DFT results

crystal, symmetry, system, method, atomic volume [Å^3/atom], measured
C16 Zr2Ni, I4/mcm, -1.6% biaxial strain in the (001) plane, BLYP, 19, unstrained Zr2Ni (I4/mcm): volume 18.47 Å³/atom (diffraction)